Calculated properties

A Li substitutional on Ag in Ta8Ag (space group I4/mmm) (on 1 of 5 sublattice sites) was studied in r2SCAN, where its length of lattice vector a equals 9.711 Å, its unit cell dimension c equals 3.415 Å, its average distance from the impurity site to the 14 nearest atoms equals 3.031 Å and its volume change per atom equals -0.319 %.
Within r2SCAN, Zn substituting for Ga (next to 4 As) in Ga5As4Sb (space group I-4) (1 in 20) is found to have a length of lattice vector a of 9.096 Å, a unit cell dimension c of 5.752 Å, an average distance from the impurity site to the 4 nearest atoms of 2.453 Å and a volume change per atom of -0.224 %.
A Ni substitutional on Si in Mn3Si (space group Fm-3m) (on 1 of 8 sublattice sites) was studied in r2SCAN (remark: doubtful: the cells may be in different spin or electronic states, so their differences needn't come from the stated change), where its length of lattice vector a equals 5.802 Å, its average distance from the impurity site to the 8 nearest atoms equals 2.494 Å and its volume change per atom equals 13.05 %.
AgCuIn2Se2Te2 (space group C2) was studied in r2SCAN, where its length of lattice vector a equals 8.655 Å, its unit-cell edge length b equals 12.27 Å and its unit cell dimension c equals 6.156 Å.
Within r2SCAN, hexagonal La2O2S is found to have a length of lattice vector a of 4.054 Å, a unit cell dimension c of 6.955 Å, a calculated density of 5.734 g/cm^3, an average nearest-neighbor distance ⟨d_NN⟩ of 2.541 Å and a min. internuclear distance of 2.415 Å. When La2O2S (P-3m1) is measured, a = 4.052 Å (powder XRD) and the density is 5.81 g/cm³ (hexagonal).
Within r2SCAN, Ba2SiS4 (space group Ama2) is found to have a length of lattice vector a of 10.15 Å, a unit-cell edge length b of 10.66 Å and a unit cell dimension c of 7.409 Å.
Within r2SCAN, InGa3Sb4 (space group Pm) is found to have a length of lattice vector a of 7.252 Å, a unit-cell edge length b of 4.394 Å and a unit cell dimension c of 7.628 Å.
A Sb substitutional on Ge (site 2 of 6) in Sn3Ge6Si (space group Cm) (on 1 of 18 sublattice sites) was studied in r2SCAN, where its length of lattice vector a equals 13.94 Å, its unit-cell edge length b equals 4.250 Å, its unit cell dimension c equals 10.31 Å, its average distance from the impurity site to the 4 nearest atoms equals 2.675 Å and its volume change per atom equals 2.470 %.
Within r2SCAN, Co substituting for Rh in RhNiCu2 (space group I-4m2) (1 in 8) is found to have a length of lattice vector a of 3.660 Å, a unit cell dimension c of 7.073 Å, an average distance from the impurity site to the 12 nearest atoms of 2.530 Å and a volume change per atom of -0.762 %.
Within HSE06, a S substitutional on O (site 1 of 2) in Y3ScO6 (space group R-3) (with 4.17% sulfur) is found to have a length of lattice vector a of 9.534 Å, a unit cell dimension c of 10.96 Å, an average distance from the impurity site to the 4 nearest atoms of 2.537 Å and a volume change per atom of 2.468 %.
Within r2SCAN, a Se substitutional on Te in Sc5SbTe4 (space group I4/m) (on 1 of 12 sublattice sites) is found to have a length of lattice vector a of 9.268 Å, a unit cell dimension c of 5.862 Å, an average distance from the impurity site to the 6 nearest atoms of 2.687 Å and a volume change per atom of -1.373 %.
Within HSE06, BaGaTaO5 (space group C2/c) is found to have a length of lattice vector a of 7.115 Å, a unit-cell edge length b of 9.447 Å, a unit cell dimension c of 7.569 Å, a calculated density of 6.711 g/cm^3, an average nearest-neighbor distance ⟨d_NN⟩ of 1.978 Å and a conventional unit cell angle β of 114.4 deg.
ZrWGe (space group Pnma) was studied in r2SCAN, where its length of lattice vector a equals 7.029 Å, its unit-cell edge length b equals 3.580 Å and its unit cell dimension c equals 8.325 Å.
Within r2SCAN, MgTi2Co3 (space group P4/mmm) is found to have a length of lattice vector a of 2.975 Å, a unit cell dimension c of 9.141 Å, a calculated density of 6.094 g/cm^3, an average nearest-neighbor distance ⟨d_NN⟩ of 2.538 Å and a mean interatomic distance between magnesium and its 14 nearest neighbouring atoms of 2.843 Å.
A Fe substitutional on Pt in PtPd6Ag (space group P4/mmm) (on 1 of 4 sublattice sites) was studied in PBEsol, where its length of lattice vector a equals 3.896 Å, its unit cell dimension c equals 7.778 Å, its average distance from the impurity site to the 12 nearest atoms equals 2.708 Å and its volume change per atom equals -0.469 %.
Within r2SCAN, In3Te4 (space group P-43m) is found to have a length of lattice vector a of 6.450 Å.
Within r2SCAN, CaPd2GaGe (space group P4/nmm) is found to have a length of lattice vector a of 4.177 Å, a unit cell dimension c of 10.69 Å, a calculated density of 7.036 g/cm^3, an average nearest-neighbor distance ⟨d_NN⟩ of 2.643 Å and a min. internuclear distance of 2.476 Å.
Within r2SCAN, NaCaIrH6 (space group F-43m) is found to have a length of lattice vector a of 7.175 Å. In the lab, it shows a = 7.23 Å (powder diffraction).
An Ag substitutional on Ti (8-fold site) in Mn5Si3-type Ti5Si3 (on 1 of 30 sublattice sites) was studied in r2SCAN, where its length of lattice vector a equals 7.443 Å, its unit cell dimension c equals 5.129 Å, its average distance from the impurity site to the 8 nearest atoms equals 2.655 Å and its volume change per atom equals 0.276 %.
Within r2SCAN, VO (space group P4/nmm) is found to have a length of lattice vector a of 2.838 Å and a unit cell dimension c of 4.360 Å.
Y2Au2Bi (space group P4/mbm) was studied in r2SCAN, where its length of lattice vector a equals 7.907 Å, its unit cell dimension c equals 3.916 Å, its calculated density equals 10.59 g/cm^3, its average nearest-neighbor distance ⟨d_NN⟩ equals 2.957 Å and its min. internuclear distance equals 2.808 Å.
Within r2SCAN, a Sc substitutional on Rh in B2 RhAl (space group Pm-3m) (on 1 of 16 sublattice sites) is found to have a length of lattice vector a of 3.002 Å, an average distance from the impurity site to the 8 nearest atoms of 2.726 Å and a volume change per atom of 2.447 %.
A Pd substitutional on Au in NiAu2 (space group I4/mmm) (on 1 of 18 sublattice sites) was studied in r2SCAN, where its length of lattice vector a equals 2.874 Å, its unit cell dimension c equals 10.99 Å, its average distance from the impurity site to the 12 nearest atoms equals 2.792 Å and its volume change per atom equals -0.055 %.
Within r2SCAN+rVV10, a Bi substitutional on Te (site 5 of 6) in HfMo3Se2Te6 (space group P3m1) (on 1 of 24 sublattice sites) is found to have a length of lattice vector a of 3.562 Å, a unit cell dimension c of 27.82 Å, an average distance from the impurity site to the 3 nearest atoms of 2.879 Å and a volume change per atom of 0.015 %.
Au substituting for Cd (next to 3 O) in Cd3O2S (space group Cc) (1 in 18) was studied in r2SCAN, where its length of lattice vector a equals 6.537 Å, its unit-cell edge length b equals 11.28 Å, its unit cell dimension c equals 6.523 Å and its volume change per atom equals 0.006 %.
Sc2Fe3Ir (space group R-3m) was studied in PBEsol, where its length of lattice vector a equals 4.844 Å and its unit cell dimension c equals 12.57 Å.
Within r2SCAN, Sr2Au6AgZn (space group C2/m) is found to have a length of lattice vector a of 12.76 Å, a unit-cell edge length b of 5.494 Å and a unit cell dimension c of 9.102 Å.
Cd substituting for Cu in PtCuZn3 (space group C2/c) (1 in 6) was studied in r2SCAN, where its length of lattice vector a equals 4.567 Å, its unit-cell edge length b equals 13.74 Å, its unit cell dimension c equals 4.561 Å, its average distance from the impurity site to the 12 nearest atoms equals 2.773 Å and its volume change per atom equals 2.280 %.
A Hg substitutional on Cd (site 4 of 4) in Cd4Zn2Se3Te3 (space group P3m1) (on 1 of 12 sublattice sites) was studied in r2SCAN, where its length of lattice vector a equals 4.375 Å, its unit cell dimension c equals 21.60 Å, its average distance from the impurity site to the 4 nearest atoms equals 2.732 Å and its volume change per atom equals 0.118 %.
Ga3Al3PAs5 (space group Pmm2) was studied in PBEsol, where its length of lattice vector a equals 3.984 Å, its unit-cell edge length b equals 11.96 Å and its unit cell dimension c equals 5.617 Å.
Within HSE06, Ga5ScN6 (space group Pmm2) is found to have a length of lattice vector a of 3.223 Å, a unit-cell edge length b of 9.728 Å, a unit cell dimension c of 4.542 Å, a calculated density of 5.570 g/cm^3, an average nearest-neighbor distance ⟨d_NN⟩ of 1.959 Å and a mean interatomic distance between gallium and its 4 nearest neighbouring atoms of 1.958 Å.
Within r2SCAN+rVV10, a Nb substitutional on W in W2OF8 (space group C2/m) (on 1 of 6 sublattice sites) is found to have a length of lattice vector a of 5.834 Å, a unit-cell edge length b of 8.717 Å, a unit cell dimension c of 6.536 Å, an average distance from the impurity site to the 6 nearest atoms of 1.960 Å and a volume change per atom of -0.178 %.